Calculated properties

- YMoPb (space group P4/nmm, no. 129), in the YMoGe lattice: PBEsol (remark: without LO-TO splitting) top optical phonon 271 cm-1
- In2Ga2Al3As7 (space group R3m, no. 160): PBE0-1/3+SOC theoretical smallest direct gap 1.979 eV
- Sc2MoB6 (space group P6/mmm, no. 191): PBEsol elastic constant C33 401.2 GPa, elastic constant C44 245.8 GPa, Poisson's ratio (Hill average) 0.134, longitudinal speed of sound in a polycrystal 10.48 km/s, transverse speed of sound in a polycrystal 6.814 km/s, elastic Debye temperature 1064 K
- Li4NCl (space group R-3m, no. 166), (0001) biaxial strain, ε = +0.5%: PBEsol lattice constant a 3.630 Å, lattice constant c 19.59 Å, density 1.721 g/cm³, mean distance to the nearest neighbour 2.070 Å, shortest distance from N to its first shell of neighbours 1.901 Å, longest distance from N to its first shell of neighbours 2.108 Å; vs lab value: unstrained Li4NCl (R-3m): a = 3.662, c = 19.772 Å (powder)
- ordered Al0.25In0.5Ga0.25Te0.5Se0.25S0.25 (space group Cm, no. 8): r2SCAN+D3(BJ) mean electron mass 0.36 m_e
- Zr4In2BO (space group P-3m1, no. 164): LDA density of states within about 0.2 eV of the Fermi level 0.501 states/eV per atom
- BiSb3 (space group R-3m, no. 166): r²SCAN (remark: without LO-TO splitting) top optical phonon 154 cm-1
- ordered PbMnS1.5Te0.5 (space group Pm, no. 6): LDA (remark: not the ground state) net moment 1.2 μB/atom
- Pb6STe5 (space group P-3m1): r²SCAN (remark: doubtful) mean electron mass 0.19 m_e
- ordered In0.25Ga0.75P0.75Sb0.25 (space group P3m1, no. 156): LDA (remark: without LO-TO splitting) top optical phonon 369 cm-1
- ordered SrNi2Si0.5Ge1.5 (space group Amm2, no. 38): r2SCAN+rVV10 energy of formation -0.5 eV/atom
- α-SnS (space group Pnma), -2.25% uniaxial strain along [010]: HSE06 (remark: without LO-TO splitting) top optical phonon 299 cm-1
- Al6N4PAs (space group P3m1, no. 156), in the Ga6N4PAs lattice: HSE06 theoretical band gap 0.0 eV
- LaAu2InO4 (space group P-3m1, no. 164): SevenNet-0 (machine-learned potential) (remark: without LO-TO splitting) top optical phonon 632 cm-1
- MgAg2SiS4 (space group I-42m), at 2 GPa: r2SCAN+D3(BJ) volume 21 Å³/atom
- Sn2GeSi (space group C2), +2.4% uniaxial strain along [100], other dimensions held: GFN1-xTB (tight binding) lowest optical phonon at the zone centre (negative if imaginary) 33.21 cm⁻¹
- RbAg2AuS2 (space group C2/m, no. 12), (010) biaxial strain, ε = +0.8%: MVS theoretical smallest direct gap 2.526 eV
- HfScCo (space group Ima2, no. 46): r2SCAN+SOC (remark: doubtful) energy of mixing from Sc2Co and Hf2Co in the I4/mcm structure 30.04 meV/atom
- Y2SSeH2 (space group P-3m1, no. 164): vdW-DF3-opt2 (remark: without LO-TO splitting) top optical phonon 1167 cm-1
- infinite-layer LaNiO2, (100) biaxial strain, ε = -3%: r²SCAN (remark: doubtful) volume 13 Å³/atom
- In3GaP2Sb2 (space group C2), +3% biaxial strain in the (100) plane, other dimensions held: MN15 (remark: doubtful: the run may have ended in a false, metastable or unconverged electronic or spin state) theoretical smallest direct gap 0.432 eV
- RhPt (space group Pm-3m): optB88-vdW density of states within about 0.2 eV of the Fermi level 1.698 states/eV per atom, mean Fermi velocity 3.267 10⁵ m/s
- β1-Cu3Al (space group Fm-3m), +1.5% uniaxial strain along [111], other dimensions held: BLYP lowest optical phonon at the zone centre (negative if imaginary) 122.8 cm⁻¹
- Hg5ZnS2Te4 (space group P3m1, no. 156): PBEsol theoretical band gap 0.0 eV